(001) In2 Pd8 Po1 surface [P4/mmm] / r²SCAN / work function 4.60 eV
orthorhombic holmium ferrite / HSE06 (remark: 4f levels left out) / theoretical minimum direct band gap 3.64 eV / theoretical energy gap including spin-orbit interaction 3.63 eV [expt.: band gap 2.07 eV (orthorhombic GdFeO3-type perovskite, powder, 300 K, UV-Vis-NIR absorption), optical gap 2.07 eV (taking the gap as direct, at room temperature, from a Tauc plot of absorbance, on a polycrystal)]